PtSSe [P2/m, No. 10] / r2SCAN / near-Fermi-level density of states (DOS, window half-width ≈ 0.4 eV): 0.151 states/eV per atom
strontium zirconate [Imma, No. 74] / PBEsol / E_f: -3.41 eV atom⁻¹; vs expt.: SrZrO3 (orthorhombic perovskite, Pnma): formation enthalpy = -1768 kJ/mol (powder, 298.15 K, emf third-law analysis combined with binary oxide data)
GaS [R3m], sheet, 1 layer / HSE06@PBE / IP: 6.81 eV; vs expt.: GaS (P63/mmc): ionisation energy = 6.5 eV
TaWMoN₃ [P3m1, No. 156], Cᵢ×, 24-atom supercell, referenced to the pure elements / PBE (remark: doubtful: it includes the strain energy of another functional's geometry) / energy of formation: 4.28 eV
Ti3IrSi4 [Pm] / SevenNet-l3i5 (machine-learned potential) / bulk modulus: 172 GPa
CdMnTi₂O₆ [Pc, No. 7] / HSE06 (remark: not the ground state) / computed largest gap near E_F: 2.957 eV / computed E_LUMO − E_HOMO: 2.957 eV / maximum local spin moment: 4.150 μ_B
ordered Si₀.₇₅Ge₀.₂₅O₂ [C2, No. 5], B_Si (site 1 of 2), 1 out of 12 / PBE (remark: doubtful: it includes the strain energy of another functional's geometry) / substitutional energy: 3.13 eV
indium phosphide, (110) facet, t_film = 8.4 Å / HSE06@PBE / electron affinity: 3.80 eV; vs expt.: electron affinity = 4.38 eV (single crystal, (110) face, photoelectric threshold minus gap)
potassium tetrachloroplatinate [P4/mmm, No. 123], S_Cl, 1 out of 16 / r2SCAN / a-axis lattice constant: 7.078 Å / unit-cell edge length c: 4.101 Å / mean distance between the dopant and the closest atom: 2.208 Å / atomic volume change ΔΩ/Ω_0: 0.616 %
lead selenide [Cmcm, No. 63], 2D form, 4 layers thick / rev-vdW-DF2 / IP: 4.63 eV
HfRu [Cmmm, No. 65], at a (110) biaxial strain of -2% / PBEsol / a-axis lattice constant: 4.448 Å / b-axis lattice constant: 4.616 Å / unit-cell edge length c: 3.145 Å
AlCu, (11-20) film, about 8 Å thick, with Sn for the outermost Al / vdW-DF-cx / vacuum work function: 4.58 eV
hafnium disulfide [P6₃mc, No. 186], 2D form, 2 layers thick / PBE+D3(BJ) / energy of cleavage: 0.38 J m⁻²
YAuMg [P6̄2m, No. 189] / PBEsol / E_f: -0.44 eV atom⁻¹
CuAuSn [I4/mmm, No. 139], (001) facet, t_film = 19.4 Å / MACE-MPA-0 (machine-learned potential) / surface formation energy: 0.51 J m⁻²
PtAg3 [Pm-3m], neutral Ag vacancy, 32-atom cell, Ag-rich / MACE-MPA-0 (machine-learned potential) / energy of formation: 1.07 eV
HfSn₃O₈ [Pmmm, No. 47], vanadium dopant on a Sn site (site 2 of 3), 1 out of 6 / PBE (remark: doubtful: it includes the strain energy of another functional's geometry) / substitutional energy: -2.02 eV
Cd₂PI [P3m1, No. 156], (112̄0) facet, t_film = 10.9 Å / PBE / electron affinity: 3.93 eV
iron palladium [R3̄m, No. 166] / MEAM (force field) / G_Hill: 47.57 GPa / isotropic Young's modulus in the Voigt–Reuss–Hill (VRH) scheme: 130.5 GPa / elastic constant C11: 292.8 GPa / elastic constant C12: 161.7 GPa / elastic constant C13: 114.6 GPa / elastic constant C33: 203.1 GPa
beta-zirconium nitride chloride, 2D form, 1L / r2SCAN+rVV10 / hole effective mass (harmonic mean over directions): 2.287 mₑ
TiNbSi₂ [Cmmm, No. 65], (010) facet, t_film = 6.7 Å / PET-OMAD-S (machine-learned potential) / surface formation energy: 1.25 J m⁻²
AlInGa4As6 [C222] / PET-MAD-S 1.6 (machine-learned potential) / V/N: 23.7 Å³ per atom
SnGeSSe3 [Pm], neutral Sn-on-Ge antisite (next to 1 S and 5 Se), 24-atom cell, from the pure elements / PBE+D3(BJ) / energy of formation: -0.64 eV
MgSnSb2 [R3m], Bi substituting for Sn, 1 in 7 / WC (remark: doubtful) / near-Fermi-level density of states (DOS, window half-width ≈ 0.4 eV): 0.251 states/eV per atom
Sn2Si3Ge5 [C2], C substituting for Ge (site 2 of 3), 6.67% C / r2SCAN+rVV10 / computed largest gap near E_F: 0.623 eV / computed E_LUMO − E_HOMO: 0.623 eV
Ti2NbN3 [I4/mmm], (001) surface, 12.9 Å film / revPBE (remark: doubtful: it includes the strain energy of another functional's geometry) / surface formation energy: 1.12 J m⁻²
NbSiC2 [P63mc], neutral Si-on-Nb antisite, 32-atom cell / PBE / near-Fermi-level density of states (DOS, window half-width ≈ 0.4 eV): 0.379 states/eV per atom
Al₂GaN₃ [Cmc2₁, No. 36] / MACE-MPA-0 (machine-learned potential) / V/N: 11.0 Å³ per atom
MnRh [Pm-3m] / PW91 / magnetic moment: 2.04 μ_B/atom
rutile MgF2 [P42/mnm], S substituting for F, under +1.5% of biaxial strain in the (001) plane, 1 in 16 / PBE / a-axis lattice constant: 4.754 Å / unit-cell edge length c: 3.156 Å / mean dopant–neighbour distance over the 3 closest atoms: 2.331 Å / atomic volume change ΔΩ/Ω_0: 3.230 %
NbTiGe₂ [Cmmm, No. 65], (010) facet, t_film = 9.5 Å / r2SCAN (remark: doubtful: it includes the strain energy of another functional's geometry) / surface formation energy: 1.08 J m⁻²
BiSbTe₂Se [R3m, No. 160] / PET-OMat-S+D3(BJ) (machine-learned potential) / E_f: -0.22 eV atom⁻¹